We ran PBEsol+D3(BJ) on ordered In0.5Ga0.5As0.75Sb0.25 [Pm, No. 6] (+2% biaxial strain parallel to (001)) and found that its average volume per atom is 26.6 Å³/atom.
We ran GGA-PBE on IrPd3Si4 [Pm, No. 6] (-1.5% uniaxial strain parallel to [001]) and found that its average volume per atom is 14.8 Å³/atom.
When BaCaSn2O6 [Amm2] is calculated with MACE-MPA-0 (machine-learned potential), the average volume per atom is 14.2 Å³/atom.
When ordered SnS0.2Se0.2Te0.6 [I4mm, No. 107] is calculated with DFT-LDA, the average volume per atom is 28.5 Å³/atom.
We ran MACE-MPA-0 (machine-learned potential) on ordered Ga0.5Al1.5O3 [R3, No. 146] (-3% uniaxial strain parallel to [0001]) and found that its average volume per atom is 8.9 Å³/atom.
We ran GGA-PBEsol on NbZrSi2O8 [I-4m2, No. 119] (+2.4% uniaxial strain parallel to [001]) and found that its average volume per atom is 10.8 Å³/atom.
We ran MACE-MPA-0 (machine-learned potential) on GdCuSn [P6_3mc, No. 186] and found that its average volume per atom is 22.3 Å³/atom.
When GaAlNP [Pmm2, No. 25] is calculated with r2SCAN meta-GGA, the average volume per atom is 15.1 Å³/atom.
When Hf5ZrN6 [P-6m2, No. 187] (-3% biaxial strain parallel to (0001)) is calculated with PET-MAD-S 1.6 (machine-learned potential), the average volume per atom is 11.0 Å³/atom.
When Ba3Hf3Al2P2 [P-4m2] is calculated with SevenNet-l3i5 (machine-learned potential) (remark: doubtful: it relaxed to a cell whose proportions differ from the given one's by over 8%), the average volume per atom is 36.8 Å³/atom.
As measured, unstrained GeO2 (P42/mnm) has a volume of 9.20 Å³/atom (diffraction). When GeO2 [C2221] (+1% biaxial strain in the (001) plane) is calculated with PET-MAD-S 1.6 (machine-learned potential), the average volume per atom is 16.4 Å³/atom.
When BaPb2Zr3O9 [Amm2, No. 38] is calculated with PET-OMAD-S (machine-learned potential), the average volume per atom is 14.5 Å³/atom.
As measured, TiO2 (I41/amd) has a volume of 11.36 Å³/atom (diffraction). We ran PBEsol+U on anatase TiO2 [I4_1/amd, No. 141] and found that its average volume per atom is 11.5 Å³/atom.
We ran r2SCAN meta-GGA on half-Heusler YPdBi and found that its average volume per atom is 24.9 Å³/atom.
When unstrained ZnS (8-layer polytype, P63mc) is measured, the volume is 19.71 Å³/atom (diffraction). We ran PET-OMat-S (machine-learned potential) on ZnS [P3m1, No. 156] (-2.4% biaxial strain parallel to (0001)) and found that its average volume per atom is 19.5 Å³/atom.
We ran r2SCAN meta-GGA on SiC3O8 [C2, No. 5] and found that its average volume per atom is 8.6 Å³/atom.
Experimentally, Ag2CO3 (P21/m) has a volume of 12.57 Å³/atom (diffraction). When Ag2CO3 [C2/m] is calculated with PET-OMAD-S (machine-learned potential), the average volume per atom is 12.7 Å³/atom.
As measured, SiO2 (P3221) at ambient pressure has a volume of 12.56 Å³/atom (298 K, diffraction). We ran vdW-DF on SiO2 [I4_1/amd, No. 141] (at p = 4 GPa) and found that its average volume per atom is 8.9 Å³/atom.
We ran PBE+D3(BJ) on In2Ga2SSe3 [P3m1] and found that its average volume per atom is 26.1 Å³/atom.
When Pd4Se [P-42_1c, No. 114] is calculated with SevenNet-0 (machine-learned potential), the average volume per atom is 16.3 Å³/atom.
We ran GGA-PBEsol on Sn2Ge3Si7 [Cm, No. 8] (+3% uniaxial strain parallel to [001]) and found that its average volume per atom is 23.0 Å³/atom.
We ran PET-MAD-S 1.6 (machine-learned potential) on ordered Hf0.5Zr0.5O2 [Pc, No. 7] (-0.5% uniaxial strain parallel to [001]) and found that its average volume per atom is 11.2 Å³/atom.
We ran AM05 on ordered AuIn1.5Al0.5 [Cmmm, No. 65] and found that its average volume per atom is 22.0 Å³/atom.
We ran PW91 on Cs2Sc2SO3 [R-3m, No. 166] and found that its average volume per atom is 27.7 Å³/atom.